DFT results

## SiC (P6̄m2, #187)
PBE results
DOS within ~0.2 eV of E_F: 0.285 states/eV per atom
mean Fermi velocity ⟨v_F⟩: 10.78 10⁵ m/s
E − E_ZB: 1304 meV atom⁻¹

## TaTiSiGe (Pmmm, #47), +2% uniaxial deformation along [100], cell otherwise fixed
PBE results
DOS within ~0.2 eV of E_F: 0.504 states/eV per atom
E_strained − E_unstrained: 4.559 meV atom⁻¹
uniaxial stress (tension positive): 4.841 GPa

## rutile-type RuO₂
PBEsol results
DOS within ~0.2 eV of E_F: 0.559 states/eV per atom

## rock-salt ZrP, under an applied pressure of 7.5 GPa
optB88-vdW results
DOS within ~0.2 eV of E_F: 0.443 states/eV per atom
mean Fermi velocity ⟨v_F⟩: 8.118 10⁵ m/s

## MoSi (P213)
PBEsol results
DOS within ~0.2 eV of E_F: 0.694 states/eV per atom

## CuInOS (R3m)
r2SCAN results
DOS within ~0.2 eV of E_F: 0.205 states/eV per atom
mean Fermi velocity ⟨v_F⟩: 3.195 10⁵ m/s

## Ga4N2PAs (P3m1), +2.25% uniaxial strain along [0001]
PW91 results
DOS within ~0.2 eV of E_F: 0.088 states/eV per atom

## In₂KCSb (P4mm, #99), (001) biaxial strain, ε = +3%
r2SCAN results
DOS within ~0.2 eV of E_F: 0.329 states/eV per atom
⟨σ_∥⟩ (tension positive): 2.130 GPa

## CuFeSr₂O₆ (Fm3̄m, #225), ε_[111] = +2.4%, uniaxial
PBE results
DOS within ~0.2 eV of E_F: 0.445 states/eV per atom
spin polarization near E_F: -37.77 %
largest local spin magnetic moment μ_spin: 2.380 Bohr magnetons

## Ir₂CoSi₆ (P3̄m1, #164), ε_[11̄00] = +2%, uniaxial
PBE+SOC results
DOS within ~0.2 eV of E_F: 0.336 states/eV per atom

## B2 AuTi (Pm3̄m, #221)
PBEsol results
DOS within ~0.2 eV of E_F: 1.465 states/eV per atom
mean Fermi velocity ⟨v_F⟩: 2.754 10⁵ m/s
spin polarization near E_F: 22.74 %
c11: 144.7 GPa
c12: 149.8 GPa
c44: 65.59 GPa

## Nb₃Ti₂C₂N₃ (R3m, #160), under an applied pressure of 6 GPa
r2SCAN results
DOS within ~0.2 eV of E_F: 0.361 states/eV per atom

## B2 AlRu
LDA results
DOS within ~0.2 eV of E_F: 0.757 states/eV per atom
mean Fermi velocity ⟨v_F⟩: 5.805 10⁵ m/s
Hill-averaged shear modulus G_H: 117.6 GPa
modulus of elasticity (Hill average): 302.0 GPa
c11: 354.8 GPa
c12: 172.0 GPa
experimental value: shear modulus = 106 GPa (polycrystal, experimental column of Table 8), Young's modulus = 271 GPa (polycrystal, experimental column of Table 8)

## PdLi (Pm3̄m, #221), same cell size and shape as MgPd
PBE results
DOS within ~0.2 eV of E_F: 0.319 states/eV per atom
mean Fermi velocity ⟨v_F⟩: 7.747 10⁵ m/s
Hill-averaged shear modulus G_H: 13.43 GPa
modulus of elasticity (Hill average): 34.27 GPa
c11: 31.87 GPa
c12: 22.24 GPa

## cubic LaH₃
PBEsol results
DOS within ~0.2 eV of E_F: 0.038 states/eV per atom

## WHfCN (R3m, #160), under an applied pressure of 5 GPa
PBE results
DOS within ~0.2 eV of E_F: 0.308 states/eV per atom
mean Fermi velocity ⟨v_F⟩: 6.601 10⁵ m/s

## AlCuAuPt (Pmmm, #47), under an applied pressure of 9 GPa
PBEsol results
DOS within ~0.2 eV of E_F: 0.346 states/eV per atom

## TaNbC2 (R-3m), -0.75% uniaxial strain along [1-100]
r2SCAN results
DOS within ~0.2 eV of E_F: 0.320 states/eV per atom
mean Fermi velocity ⟨v_F⟩: 7.874 10⁵ m/s

## CoMnB₄ (Pmm2, #25), (001) biaxial strain, ε = -1.2%
revPBE results
DOS within ~0.2 eV of E_F: 0.264 states/eV per atom

## NbVS₄ (Cmmm, #65), under an applied pressure of 4 GPa
rSCAN results
DOS within ~0.2 eV of E_F: 0.602 states/eV per atom

## RhFeO₄, free-standing 2D crystal
PBE results
DOS within ~0.2 eV of E_F: 0.775 states/eV per atom
spin polarization near E_F: -17.35 %
largest local spin magnetic moment μ_spin: 2.099 Bohr magnetons

## WSbCl (P-6m2), at 1 GPa
PBEsol results
DOS within ~0.2 eV of E_F: 0.718 states/eV per atom

## Ge₂As₂O₅ (P3̄m1, #164)
rev-vdW-DF2 results
remark: doubtful
DOS within ~0.2 eV of E_F: 0.056 states/eV per atom

## Sn₄Pb₄CuAu (C2, #5), biaxially strained by +2% in the (001) plane, cell otherwise fixed
PBE results
DOS within ~0.2 eV of E_F: 0.504 states/eV per atom
E_strained − E_unstrained: 5.966 meV atom⁻¹
⟨σ_∥⟩ (tension positive): 1.782 GPa